crystal  symmetry  case  theory  remark  computed energy gap [eV]  lab value
HfTiO4  I-4m2  -1% uniaxial strain along [001]  GW (G0W0@PBE)  -  3.93  HfTiO4 (orthorhombic, Pbcn): optical gap 3.42 eV (film, annealed, indirect allowed transition, XPS Hf:Ti 0.38:0.62, optical absorption)
orthorhombic Ge3Pb5O8  Imm2, #44  in the Cd3Pb5O8 lattice  DFT (PBEsol)  -  0.80  -
Na2AgBi3S6  C2/m  -  HSE06 hybrid DFT  doubtful: the step to a band edge, which was taken from another method's bands, may not hold here  1.57  -
monoclinic intermetallic NiCu7  C2/m, #12  +2.4% (001) biaxial strain  r2SCAN meta-GGA  -  0.00  -
FeAl  Pm-3m  +2.4% biaxial strain in the (001) plane  r2SCAN meta-GGA  -  0.00  unstrained FeAl (Pm-3m): band gap 0 eV (metallic, no gap)
monoclinic Bi4Te3SSe2  Pm, #6  -1% [001] uniaxial strain  HSE06@PBE  -  0.86  -
hexagonal CuInS2 (copper indium sulfide)  P63/mmc, #194  -  PBEsol+U  -  1.13  CuInS2 (chalcopyrite, I-42d): band gap 1.53 eV (single crystal, 300 K, spectroscopic ellipsometry)
rhombohedral In2GaAlO6 (indium gallium aluminum oxide)  R3, #146  -0.75% [1-100] uniaxial strain  DFT (PBEsol)  -  2.13  -